DFT results

Crystal, Space group, System, Functional, Atomic volume [A^3/atom], experimental value
CuAgIn2S4, I-4, -, WC, 22.3, -
Mg2SnSiN4, I-4, -, PET-OMAD-S (machine-learned potential), 12.2, -
Hf2TiN2, R-3m, -, optB86b-vdW, 12.9, -
In3SnPb2Sb3, R3, -, MACE-MPA-0 (machine-learned potential), 31.5, -
Ti3Zn2Ga, Cmmm, -, r2SCAN+D3(BJ), 14.9, -
V3Sn, P4/mmm, -, r2SCAN+SOC, 15.1, V3Sn (Pm-3n): volume = 15.23 Å³/atom (diffraction)
CsKZrF6, P312, -, BEEF-vdW, 24.3, -
AgGaSe2O8, C2/m, -2% biaxial strain in the (001) plane, MACE-MPA-0 (machine-learned potential), 14.7, -
LiF2, P-1, -, r²SCAN, 11.2, -
Ca4N2ClI, P-6m2, under an applied pressure of 4 GPa, MACE-MPA-0+D3(BJ) (machine-learned potential), 19.2, -
CuAg2In, I4/mmm, -, PET-MAD-S 1.6 (machine-learned potential), 16.9, -
La2Ni3Sn, P-6m2, -, r²SCAN, 21.8, -